{"compound": "Sr2Ca2SbBiO", "space_group": "I4mm", "system": "(100) surface, 9.5 Å film", "method": "HISS+SOC", "theoretical E_g^dir [eV]": 0.290}
{"compound": "Cu2GeS3 (100)", "space_group": "No. 44", "system": "3.7 Å thick layer", "experiment": "bulk Cu2GeS3 (Cc): band gap 1.65 eV (powder, 295 K, quantum-efficiency edge)", "method": "N12", "theoretical E_g^dir [eV]": 1.088}